According to r2SCAN-L, neutral V(Mg) in ordered Mg₀.₅Hg₀.₅Se [#31] (32 atoms per supercell, pure elements as reference) (remark: doubtful: it includes the strain energy of another functional's geometry) has an E_form of 4.72 eV.
According to MS-B86bl, Pb6Sn6S8Te3Se [Cm] (remark: doubtful: it includes the strain energy of another functional's geometry) has an enthalpy of formation of -0.33 eV per atom.
When bulk BaMgF4 (Cmc21) is measured, the optical gap is 9.5 eV (absorption onset from transmission and excitation spectra). According to r2SCAN-L, the (010) surface of BaMgF₄ [#63] (t_film = 14.4 Å) has a theoretical E_g of 7.04 eV.
According to BEEF-vdW, Y(Lu) in LuPdSn [#157] (1 in every 9 substituted) has a DOS within ~0.4 eV of E_F of 0.427 states/eV per atom.
At the hybrid DFT (HSE06) level, the (110) surface of CoPtNi₂Al₂ [#99] (t_film = 4.0 Å) shows a DOS within ~0.2 eV of E_F of 0.351 states/eV per atom, a spin polarisation near the Fermi level of 31.65 % and a largest on-site spin moment of 2.008 μ_B.
According to mBEEF, a (100)-oriented slab of YNi₂Zn₄ (thickness t ≈ 10 Å (ordered-cell indices), Mg substitution at the outermost Zn sites) has a DOS within ~0.2 eV of E_F of 0.653 states/eV per atom.
According to OFR2, ordered Sc₂Si₀.₅Ge₁.₅O₇ [#166] has a median optical excitation energy of 8.176 eV.
According to DFT (r2SCAN), the (010) surface of Sn3Ge2Si [Cm] (6.4 Å film, hydrogen-capped) has a theoretical E_g of 1.49 eV.
According to BLYP, the (10-10) surface of La₃IrSn₃Ge₂ [#189] (t_film = 6.6 Å) has a theoretical E_g of 0.00 eV.
According to DFT (LDA), MgCo₂O₃ [#71] (remark: not the ground state) has a net magnetic moment μ of 0.98 μB per atom.
At the hybrid DFT (HSE06) level, the (10-10) surface of Sc3Pd2Cu [P-3m1] (11.9 Å film) shows a DOS within ~0.2 eV of E_F of 0.564 states/eV per atom.
According to PBEsol+D3(BJ), neutral V(F) in Li₄HF₃ [#221] (supercell of 32 atoms) has a cell spin magnetic moment of 1 μ_B and a largest on-site spin moment of 0.112 μ_B.